Simulation summary

Task: estimate the PBE+D3(BJ) result for InGa3TeSe3 (P3m1, trigonal) (+1.2% shear, axes [1-100] and [11-20]) (remark: without LO-TO splitting).
Answer: highest Γ-point phonon frequency 289 1/cm

Q: What does PBE+D3(BJ) give for NaH (Fm-3m)?
A: The mean clamped-ion dielectric constant is 3.142, the orientationally averaged refractive index in the long-wavelength limit is 1.772 and the refractive index difference ne − no is 0.000.
In experiments on it, the refractive index is 1.47 (B1, at 589 nm).

Task: estimate the rev-vdW-DF2 result for PbWS3Se (P3m1, trigonal) (under 3 GPa pressure).
Answer: cell volume per atom 20.3 Å^3/atom

Task: estimate the PBEsol result for NiW3 (Fm-3m) (on the lattice of TaW3).
Answer: average nearest-neighbor distance ⟨dNN⟩ 2.754 Å and average Ni-site bond length (8 nearest neighbors) 2.754 Å

Task: estimate the PBE result for MnCoPtNi9 (P4mm, tetragonal) (remark: doubtful: it includes the strain energy of another functional's geometry).
Answer: heat of formation -0.04 eV atom⁻¹

Task: estimate the PET-OMat-S (machine-learned potential) result for Mn6AuAlC2 (P4/mmm, tetragonal).
Answer: heat of formation -0.16 eV atom⁻¹

Task: estimate the PBE result for copper monoselenide (Fm-3m, cubic).
Answer: heat of formation -0.05 eV atom⁻¹
Experimentally, CuSe (P63/mmc) has a formation enthalpy of -39.6 kJ/mol (at 298 K, by calorimetry).

Q: What does rev-vdW-DF2 give for WMo2S4Se2 (P3m1, trigonal) (uniaxially strained by +1.5% along [1-100])?
A: The average lateral strain is -0.353 %.

Q: What does PBE give for yttrium nickel borocarbide (I4/mmm, tetragonal) (under 9 GPa pressure)?
A: The cell volume per atom is 10.4 Å^3/atom.

Task: estimate the GLLB-SC result for SnSSe (P2/m, monoclinic) (+3% [001] uniaxial strain, lateral dimensions fixed).
Answer: calculated band gap 1.27 eV
In experiments on SnSSe (alloy, P-3m1), the band gap is 1.59 eV (nanostructure, diffuse reflectance).

Q: What does r2SCAN give for Ga2NP (P3m1, trigonal) (+2.4% [0001] uniaxial strain, lateral dimensions fixed)?
A: The wavenumber of the lowest-lying optical phonon at the Brillouin zone centre (negative if imaginary) is 100.2 1/cm.

Q: What does PBE+D3(BJ) give for ScSbTe3 (Cm, monoclinic) (under 1 GPa pressure)?
A: The calculated minimum direct energy gap is 0.453 eV.

Q: What does PBE give for a sheet of PdNb2S6 (strained +3.6% along both in-plane axes)?
A: The work function Φ is 5.71 eV.

Task: estimate the LDA result for rock-salt CsBr (Fm-3m).
Answer: calculated band gap 3.94 eV
Experimentally, CsBr (Pm-3m) has a band gap of 7.3 eV.

Task: estimate the WC result for Ba3ZrSn2O9 (P4/mmm, tetragonal).
Answer: directionally averaged hole effective mass (harmonic mean) 1.545 mₑ

Task: estimate the PBE+U result for cubic perovskite KNiF3 (Pm-3m) (+2.4% uniaxial strain along [110], other dimensions held) (remark: doubtful).
Answer: electron band mass 2.34 mₑ

Q: What does PBE give for Sc2GaN3 (P-3m1, trigonal) (in the Sc2AlN3 lattice)?
A: The calculated minimum direct energy gap is 1.956 eV.

Q: What does LDA give for HfZrNi2Si4 (Pm, monoclinic)?
A: The DOS within ~0.2 eV of EF is 0.273 states/eV per atom.

Q: What does PBE+D3(BJ) give for AgCuF4 (P21/c) (+3.6% shear strain between [001] and [010])?
A: The E(ε) − E(0) is -0.058 meV atom⁻¹ and the shear stress σs is 0.232 GPa.

Task: estimate the r2SCAN result for mercuric telluride (P3221, trigonal) ((0001) in-plane biaxial strain of +1%).
Answer: directionally averaged hole effective mass (harmonic mean) 0.737 mₑ, E(ε) − E(0) 0.431 meV atom⁻¹ and mean in-plane stress (negative in compression) 0.203 GPa
As measured, unstrained HgTe (F-43m) has a hole mass of 0.4 m_e (weighted average).

Q: What does PBEsol give for K2NiF4-type Cs2AgF4 (I4/mmm, tetragonal) (remark: doubtful: a missing or small moment may come from starting with too little spin, or none)?
A: The DOS within ~0.2 eV of EF is 0.476 states/eV per atom.

Task: estimate the LDA result for NbTiV2O8 (Imm2, orthorhombic).
Answer: heat of formation -2.94 eV atom⁻¹

Task: estimate the PBEsol result for iron monoboride (Pnma, orthorhombic) ((010) in-plane biaxial strain of -2%).
Answer: cell volume per atom 7.6 Å^3/atom
As measured, unstrained FeB (Pnma) has a volume of 8.23 Å³/atom (300 K, diffraction).

Q: What does r2SCAN give for YBiO2Te (I4mm)?
A: The directionally averaged hole effective mass (harmonic mean) is 0.395 mₑ.

Q: What does r2SCAN give for rutile iridium dioxide?
A: The wavenumber of the lowest-lying optical phonon at the Brillouin zone centre (negative if imaginary) is 179.4 1/cm.

Q: What does PBEsol give for Fe2CoPt3Ni2 (Pmm2, orthorhombic) ((001) in-plane biaxial strain of +0.5%)?
A: The cell volume per atom is 12.6 Å^3/atom.

Q: What does HSE06@PBE give for SnHfSi2O8 (C2, monoclinic) (in the SnGeSi2O8 lattice)?
A: The calculated minimum direct energy gap is 5.176 eV.

Q: What does PET-OMat-S (machine-learned potential) give for Pb2MoO5 (C2/m) (+1% uniaxial strain along [010])?
A: The E(ε) − E(0) is 0.288 meV atom⁻¹ and the uniaxial tensile stress (negative in compression) is 0.494 GPa.

Q: What does PBE give for SnSi2 (I-4m2, tetragonal)?
A: The cell volume per atom is 25.2 Å^3/atom.

Q: What does PBEsol give for MnPtTe2 (Imm2, orthorhombic) ((001) in-plane biaxial strain of +1.2%)?
A: The maximum distance from Mn to its first-shell neighbors is 2.820 Å and the strain perpendicular to the (001) plane is -1.351 %.

Q: What does r2SCAN give for Y10Ge3Si3 (P-62m) (remark: doubtful: it includes the strain energy of another functional's geometry)?
A: The heat of formation is -0.88 eV atom⁻¹.

Q: What does HSE06 give for Al4Sb3Bi (Cm, monoclinic)?
A: The calculated minimum direct energy gap is 1.396 eV.